Computed values

According to DFT (PBEsol), PbHfO3 in Amm2 has a computed energy gap of 2.6 eV. As measured, PbHfO3 (perovskite, Pbam) has a band gap of 3.4 eV (optical measurement).
According to DFT (PBE), Mg4SnSiO8 in F-43m, no. 216 ((001)-plane biaxial strain: +3%) has a volumetric mass density of 3.991 g/cm3, an average nearest-neighbor distance ⟨d_NN⟩ of 1.893 Å, a shortest Sn–neighbor distance in the first coordination shell of 1.976 Å, a longest Sn–neighbour distance in the first coordination sphere of 1.976 Å and a strain perpendicular to the (001) plane of -2.699 %.
According to BLYP, Pb3Ge5 in Cm, no. 8 (remark: doubtful: it includes the strain energy of another functional's geometry) has a ΔE_f of 0.3 eV per atom.
At the DFT (PBEsol) level, CoCu in P63/mmc, no. 194 (+1.5% biaxial strain in (0001), no Poisson relaxation) shows a DOS near E_F (about ±0.2 eV) of 0.982 states/eV per atom, a Fermi-surface average of v_F of 3.196 10⁵ m/s, a spin polarization near E_F of -64.72 %, a maximum site-projected spin moment of 1.580 μB, an energy difference ΔE with respect to the unstrained lattice of 6.656 meV/atom and an average in-plane stress (tensile positive) of 7.180 GPa.
According to DFT (PBEsol), ordered Ta0.25Nb0.75O2 in Cmmm, no. 65 (+2% biaxial strain in (001), no Poisson relaxation) has a DOS near E_F (about ±0.4 eV) of 0.466 states/eV per atom and an average in-plane stress (tensile positive) of 10.91 GPa.
According to MACE-MPA-0 (machine-learned potential), BiTaS4 in Cmmm, no. 65 has a minimum optical phonon frequency ω_min at the Γ point (imaginary modes negative) of -60.83 1/cm.
According to DFT (PBEsol), ordered Ge0.75Sn0.25 in P-3m1, no. 164 ((0001)-plane biaxial strain: -0.8%) has a minimum optical phonon frequency ω_min at the Γ point (imaginary modes negative) of 36.12 1/cm.
At the rev-vdW-DF2 level, SnPt2S6 in P-3m1, no. 164 (remark: doubtful: the gap is so narrow that the bands may be inverted) shows an electron effective mass m* of 0.56 m0.
According to WC, TiNbSi2 in Pmmm, no. 47 has a computed energy gap of 0.0 eV.
According to HSE06@PBE, BeBrCl in Ima2, no. 46 (uniaxial strain ∥ [001]: +2%) has a computed minimum direct band gap of 7.029 eV.
According to DFT (PBEsol), MgCd2CoO4 in P3m1 (remark: not the ground state) has a net magnetic moment μ of 0.4 μB/atom.
According to PBEsol+D3, orthorhombic MgGeN2 in Pna21, no. 33 ((001)-plane biaxial strain: -0.75%) has a volume of 12 Å³/atom.
At the RPBE level, La2RuAlO6 in P4/mmm, no. 123 shows a DOS near E_F (about ±0.2 eV) of 0.279 states/eV per atom.
According to DFT-LDA, cubic BaTiO3 in Pm-3m (-1% biaxial strain in the (111) plane) (remark: doubtful) has a harmonic average of the effective mass of holes over crystal directions of 1.103 m0.
At the HSE06 hybrid DFT level, A-type Y2O3 shows a computed minimum direct band gap of 5.906 eV. Measurements on Y2O3 (Ia-3) find a band gap of 5.6 eV (approximate value).
According to PET-OMat-S (machine-learned potential), Cu has a volume of 12 Å³/atom. Experiment gives it a volume of 11.81 Å³/atom (diffraction).
At the DFT (PBE) level, Ca3Co2Ge3 in Cmcm, no. 63 shows a ΔE_f of -0.5 eV per atom.
According to PET-OMAD-S (machine-learned potential), K2W3O9 in P-3m1, no. 164 (remark: without LO-TO splitting) has a highest optical phonon frequency at Γ of 837 1/cm.
According to HSE06@PBE, a two-dimensional (2D) nanosheet of ordered W0.5Mo0.5S2 has an E_vac − E_VBM of 6.0 eV.
At the rev-vdW-DF2 level, WMoSe3Te in P3m1, no. 156 (+1.6% biaxial strain in (0001), no Poisson relaxation) shows an average nearest-neighbor distance ⟨d_NN⟩ of 2.590 Å, a shortest W–neighbor distance in the first coordination shell of 2.561 Å and a longest W–neighbour distance in the first coordination sphere of 2.727 Å.
At the DFT (PBEsol) level, W5Ge3 in P63/mcm, no. 193 shows a volume of 15 Å³/atom.
At the DFT (PBEsol) level, Li5AgCl6 in P-3m1 (-1.5% uniaxial strain along [1-100]) (remark: doubtful) shows a longest Cl–neighbour distance in the first coordination sphere of 2.718 Å.
According to HSE06 hybrid DFT, SnGe2Te3 in P3m1, no. 156 has a computed energy gap of 0.6 eV.
According to EAM (force field), AgZr2 in I4/mmm, no. 139 (remark: doubtful: it relaxed to a cell whose proportions differ from the given one's by over 8%) has a volume of 21 Å³/atom. In experiments on it, the volume is 21.08 Å³/atom (diffraction).